r2SCAN meta-GGA run on orthorhombic AsTeTi (Immm) finished: formation energy per atom = -0.8 eV atom⁻¹
r2SCAN meta-GGA run on hexagonal DyAuIn intermetallic (P-62m) (remark: 4f levels left out) finished: calculated band gap = 0.0 eV
r2SCAN, of the electrons alone, at long wavelengths run on hexagonal CsNb3O12SeTe (P63) finished: refractive index = 2.034, linear birefringence = 0.273
r2SCAN meta-GGA run on trigonal Li5In2Al2 intermetallic (P-3m1) finished: magnetic moment = 0.0 Bohr magnetons per atom
r2SCAN meta-GGA run on cubic Cs2HfF6 (cesium hafnium fluoride) (Fm-3m) finished: calculated minimum vertical gap between the valence and conduction bands = 8.30 eV
BSE on r2SCAN run on trigonal LiCaAlF6 (lithium calcium aluminum fluoride) (P-31c) finished: lithium K-edge XANES linear dichroic signal = 4.2 Mb, E_CBM − E_peak for the first Li K-edge XANES peak (BSE) = 0.9 eV
r2SCAN meta-GGA run on tetragonal KBiF4 (potassium bismuth fluoride) (P4/mmm) finished: calculated density = 5.48 g/cm3, cohesive energy per atom = 3.88 eV atom⁻¹
r2SCAN+rVV10 run on monoclinic ClCuTe2 (P21/c) finished: largest principal effective mass of holes = 3.45 m₀, splitting between the top two valence bands at the VBM = 0.11 eV, closest approach in energy of the next band to the lowest conduction band in the vicinity of the CBM = 0.34 eV, minimum splitting between the top two valence bands near the VBM = 0.00 eV, mean in-plane effective mass of holes m_h* = 1.45 m₀
a learned potential, quasi-harmonic to first order, on a structure that the potential relaxed and DFT didn't run on rock-salt MnO (Fm-3m) finished: average linear thermal expansion coefficient at 300 K (machine-learning potential) = 11.6 ppm/°C, mean linear thermal expansion coefficient from 300 to 1000 K predicted by a machine-learning potential = 13.0 ppm/°C, mean Grüneisen constant at 300 K using a machine-learned force field = 1.71, thermal pressure coefficient αK_T at 300 K (MLIP) = 5.53 MPa/K, lattice thermal expansion coefficient (1/a)(da/dT) at 300 K with an ML potential = 11.6 ppm/°C, linear thermal expansion coefficient along the b axis at 300 K from a machine-learned potential = 11.6 ppm/°C; vs observed: linear thermal expansion coefficient 13.2 10⁻⁶/K (manganosite, 298 K), Grüneisen parameter 1.51 (300 K), linear thermal expansion coefficient 13 10⁻⁶/K
HSE06 hybrid DFT run on GaSbO4 (I41md) finished: calculated minimum vertical gap between the valence and conduction bands = 2.91 eV
r2SCAN, averaged at 300 K run on tetragonal Hg4O4Si (I41/a) finished: average effective mass of holes = 1.44 m₀
r2SCAN meta-GGA run on monoclinic Nd2MgTi4O12 (neodymium magnesium titanium oxide) (Pm) finished: formation energy per atom = -3.4 eV atom⁻¹
r2SCAN meta-GGA run on hexagonal TaIn5S2 (tantalum indium sulfide) (P-6m2) finished: calculated density = 7.16 g/cm3, cohesive energy per atom = 3.73 eV atom⁻¹, D(E_F) = 0.37 per eV per atom
r2SCAN meta-GGA run on rhombohedral Rb2Sr2W3O12 (rubidium strontium tungsten oxide) (R-3m) finished: magnetic moment = 0.0 Bohr magnetons per atom
rev-vdW-DF2 run on CuSbTe (Cmcm) finished: calculated density = 6.70 g/cm3, formation energy with respect to competing phases = 82 meV/atom, D(E_F) = 0.33 per eV per atom
r2SCAN meta-GGA run on orthorhombic BaSmCo2O5 (barium samarium cobalt oxide) (Pmmm) (remark: 4f moments left out) finished: maximum local magnetic moment = 2.47 Bohr magnetons, magnetization = 0.00 T
r2SCAN meta-GGA run on hexagonal KIn2 intermetallic (P6/mmm) finished: formation energy per atom = -0.2 eV atom⁻¹
PBE, for the best-conducting or the mean polarisation run on Y2MgGa2 (P4/mbm), wavelength: 633, thickness: 10 finished: lowest plasmon energy for the electric field along the most conductive direction or averaged over directions = 12.67 eV
DFT (PBEsol) run on tetragonal Pd5AgP (palladium silver phosphide) (P4/mmm) finished: electrical resistivity of a square nanowire 8 nm wide at 300 K = 22.1 μΩ-cm
r2SCAN meta-GGA run on rhombohedral NaInS2 (sodium indium sulfide) (R-3m) finished: calculated band gap = 2.3 eV; vs observed: band gap 2.3 eV
r2SCAN meta-GGA run on C49 TiSi2 (Cmcm) finished: frequency of the lowest Γ-point optical mode = 199 cm⁻¹, maximum zone-center phonon frequency without the nonanalytic correction = 474 cm⁻¹
r2SCAN+rVV10 run on rhombohedral PdS2Se2Zr (R-3m), without spin polarization finished: calculated band gap = 0.3 eV
isotropic Eliashberg theory in PBEsol run on tetragonal BaPdPtZn2 intermetallic (I4mm) finished: superconducting transition temperature from isotropic Eliashberg theory = 0.0 K
r2SCAN meta-GGA run on tetragonal ZrGaAlSi (zirconium gallium aluminum silicide) (I4/mmm) finished: formation energy per atom = -0.4 eV atom⁻¹
r2SCAN meta-GGA run on monoclinic LuNiCd5 intermetallic (C2/m) finished: calculated density = 9.40 g/cm3, formation energy with respect to competing phases = 27 meV/atom, cohesive energy per atom = 2.21 eV atom⁻¹, D(E_F) = 0.34 per eV per atom
r2SCAN meta-GGA run on tetragonal KCd4P3 (potassium cadmium phosphide) (P4/mmm) finished: mean atomic volume = 25 Å^3/atom; vs observed: KCd4P3 (R-3m): volume 24.20 Å³/atom (200 K, diffraction)
r2SCAN+D4 run on trigonal PtTiS4 (platinum titanium sulfide) (P-3m1) finished: mean atomic volume = 20 Å^3/atom
r2SCAN+rVV10 run on alphaII-O5PV finished: smallest principal value of the lattice thermal conductivity tensor at 300 K from the Boltzmann transport equation with r²SCAN = 3.90 W/(m·K), proportion of κ_L due to wave-like phonon tunnelling at 300 K (Boltzmann equation, r2SCAN) = 3 %, mean phonon Γ/ω (r2SCAN+vdW, 300 K) = 1.4 %, κ_L,max/κ_L,min (r2SCAN+vdW, 300 K) = 3.5, κ-weighted median phonon MFP (r2SCAN, BTE, 300 K) = 39.0 nm, average lattice thermal conductivity κ_L at 300 K without isotope scattering (Boltzmann transport equation, r2SCAN) = 10.31 W/(m·K)
optB86b-vdW run on InBr (P4/nmm) finished: calculated density = 5.26 g/cm3, formation energy with respect to competing phases = 29 meV/atom; vs observed: InBr (Cmcm): density 4.98 g/cm³
PBEsol with the coupling to phonons run on orthorhombic BaPdSb2 (barium palladium antimonide) (Cmcm) finished: Sommerfeld constant γ = 3.64 mJ/(mol K²)
HSE06 hybrid DFT run on ScInS2 (R-3m) finished: calculated minimum vertical gap between the valence and conduction bands = 2.12 eV
r2SCAN meta-GGA run on AgScS2 (R3m) finished: static relative permittivity = 18